Computed values

With r2SCAN, we obtain for CoOs$_{2}$Ir$_{5}$ (P4/nmm, tetragonal) a V/N of 13.8 A^3/atom. Calculations on PuCuSn (Pnma, orthorhombic) with r2SCAN yield a V/N of 22.2 A^3/atom. Calculations on SnP3 (R-3m) with optB86b-vdW yield a V/N of 21.0 A^3/atom. Experiment gives it a volume of 20.65 Å³/atom (diffraction). Calculations on CsLuO2 (R-3m) with r2SCAN yield a V/N of 17.8 A^3/atom.